DFT results

## trigonal IrCoPbO6 (P-31c)
vdW-DF-cx results
mean density of states in a window of roughly ±0.4 eV centred on EF: 0.708 states/eV per atom

## KPN2 (Fd-3m)
PET-MAD-S 1.6+D3(BJ) (machine-learned potential) results
ΔHf: -0.80 eV atom⁻¹

## rhombohedral Al6C3N2 (R-3m)
MACE-MPA-0 (machine-learned potential) results
V/N: 11.5 Å³/atom
lab value: volume = 11.08 Å³/atom (diffraction)

## trigonal HgMg7S6Se2 (P3m1)
PBEsol results
bulk modulus B0: 56 GPa

## monoclinic Ta4Rh4As3P (Pm)
PET-OMat-S (machine-learned potential) results
bulk modulus B0: 204 GPa

## Mo2Ru3Co3 (Amm2)
PET-OMat-S (machine-learned potential) results
bulk modulus B0: 249 GPa

## rhombohedral Sr3Ca5Ni2S12 (R32), -1.6% biaxial strain in the (11-20) plane
HSE06 results
theoretical smallest valence-to-conduction band gap at the same k-point: 0.977 eV

## Rh2Ga2Ge (P-3m1)
SG4 results
V/N: 15.4 Å³/atom

## TaNbPt8 (Cmmm)
PBEsol results
remark: doubtful: the average over energy may be far from the value at the Fermi level itself, and can even change the other way
mean density of states in a window of roughly ±0.2 eV centred on EF: 1.181 states/eV per atom

## cubic Ca6Bi2O (Fm-3m)
PET-OMat-S (machine-learned potential) results
softest optical mode frequency at q = 0 (negative if unstable): 57.28 1/cm

## rhombohedral CAl4I6O (R3m)
LDA results
V/N: 32.1 Å³/atom

## monoclinic I2Br (C2), -1% uniaxial strain along [100]
PBEsol+D3(BJ) results
remark: doubtful
hole eff. mass (directional harmonic avg.): 0.967 m_e